DFT results

GGA-PBEsol run on β-Si3N4 (space group P63/m), at 7.5 GPa finished: mean atomic volume = 10.2 A^3/atom [experimental value: Si3N4 (P63/m) at ambient pressure: volume 10.42 Å³/atom (diffraction)]
GGA-PBEsol run on hexagonal W2NbCN2 (space group P-6m2), -1.6% equibiaxial strain in (0001) finished: mean atomic volume = 10.1 A^3/atom
PET-OMAD-S (machine-learned potential) run on tetragonal Sr2NaCBr (space group P4mm) finished: mean atomic volume = 30.2 A^3/atom
PET-OMat-S+D3(BJ) (machine-learned potential) run on wurtzite CdTe (space group P63mc), at 0.5 GPa finished: mean atomic volume = 34.3 A^3/atom [experimental value: CdTe (F-43m) at ambient pressure: volume 34.01 Å³/atom (diffraction)]